Formula, Symmetry, System, Theory, Calculated Eg [eV], observed
ordered In0.75Ga0.25P, P-4m2, "+1.6% equibiaxial strain in (001), other strain components zero", r2SCAN+D3(BJ), 0.83, "In0.75Ga0.25P (P63mc): band gap 1.6 eV (nanostructure, 10 K, photoluminescence assigned to band-to-band emission)"